First-principles data

Formula & Symmetry & Case & Theory & Result & experiment \\
\hline
Co₂Sn & P6₃/mmc, #194 & pressure: 6 GPa & r2SCAN meta-GGA & net magnetization 0.7 Bohr magnetons per atom & Co2Sn (P63/mmc) at ambient pressure: saturation moment per atom 0.2667 μB (polycrystal, 10 K, magnetometry) \\
NaLaZr2O6 & Amm2 & - & DFT (PBEsol) & V/N 14 Å³/atom & - \\
CuInO3 & R3m & - & DFT (PBEsol) & formation energy -1.0 eV atom⁻¹ & - \\
LiTa₂S₄ & - & ultrathin sheet & DFT (PBEsol) & work function Φ 5.7 eV & - \\